Simulation summary

compound, symmetry, case, functional, remark, mean atomic volume [Å³/atom], measured
CoPt7, "Fm-3m, #225", -, DFT-PBEsol, -, 15, -
Sb2Sc2Se3Te3, "Imm2, #44", -, DFT-PBEsol, -, 26, -
Co2Pt7, Fmmm, -, DFT-HSE06, -, 15, -
PtTaS2Te2, P3m1, -, r2SCAN+D3(BJ), -, 23, -
CaFeIrGe2, I-4m2, +0.75% biaxial strain in the (100) plane, DFT-r2SCAN, -, 18, -
BaCuOS, "Pmmm, #47", -, vdW-DF3-opt2, -, 20, -
ZnS, P3m1, -, DFT-HSE06, -, 20, "ZnS (10-layer polytype, P63mc): volume 19.76 Å³/atom (diffraction)"
Ge2STe, "Pmc21, #26", -, MACE-MPA-0 (machine-learned potential), doubtful: it relaxed to a cell whose proportions differ from the given one's by over 8%, 32, -
Cd6Rh2Pt, P-3m1, -, DFT-PBEsol, -, 17, -
CSi2Sn9, "P3m1, #156", -, MS-PBEl, -, 29, -
AgCrLiO4, "I-4, #82", -, DFT-PBEsol, -, 14, -
P4SrZn5, "P-3m1, #164", -, SOGGA, -, 18, -
plutonium(III) oxysulfide (Pu2O2S), "P-3m1, #164", +2.4% axial strain in the [0001] direction, HSE12s, -, 19, unstrained Pu2O2S (P-3m1): volume 18.13 Å³/atom (diffraction)
Mg2N4SiSn, "I-4, #82", -4.5% biaxial strain parallel to (001), MACE-MPA-0+D3(BJ) (machine-learned potential), -, 12, -
InAl5P2As4, P3m1, -, DFT-PBEsol, -, 23, -
MnPd2, Pnma, -, DFT-PBEsol, -, 14, -
AlIn5N4P2, "P3m1, #156", -2% axial strain in the [11-20] direction, PET-OMat-S (machine-learned potential), -, 18, -
Ba2LiO6Pt, "P4/mmm, #123", "ordering with P4/mmm symmetry, 33% of pairs unlike", DFT-r2SCAN, -, 13, -
Mo5Ni2Ru3, "Cm, #8", 10 GPa, DFT-HSE06, -, 13, -
CdCs2F6Zn, "P4/mmm, #123", 3 GPa, mBEEF, -, 16, -
Ge3O8Pb, "C2/m, #12", -1.6% axial strain in the [010] direction, PET-OMat-S+D3(BJ) (machine-learned potential), -, 11, -
MnNi5Pt6, "Immm, #71", -, PET-OMat-S (machine-learned potential), -, 13, -
PdTa, "P4/nmm, #129", +1.5% biaxial strain parallel to (001), EAM (force field), -, 17, -
CsCoCl3, P63/mmc, +1.5% biaxial strain in the (0001) plane, MACE-MPA-0 (machine-learned potential), -, 29, unstrained CsCoCl3 (P63/mmc): volume 27.09 Å³/atom (diffraction)
HfS8Zr3, "C2/m, #12", -, r2SCAN+D3(BJ), -, 23, -
RbScTe2, "R-3m, #166", -, DFT-PBEsol, -, 33, -
Pt2SSe5Sn, "P3m1, #156", +3% biaxial strain parallel to (0001), rev-vdW-DF2, -, 22, -
Cs4IrS4, "C2/m, #12", -1.5% axial strain in the [100] direction, DFT-PBEsol, not the ground state, 34, -
AuBiSn2, "R-3m, #166", -, PET-OMat-S (machine-learned potential), -, 29, -
ClHLi2, "R-3m, #166", +3% biaxial strain parallel to (0001), PET-OMat-S (machine-learned potential), -, 14, -
Au4Ba3La, "P4/mmm, #123", -, DFT-PBEsol, -, 29, -
Cs2Lu2Bi2S, I4/mmm, +2.4% uniaxial strain along [100], DFT-PBEsol, -, 37, -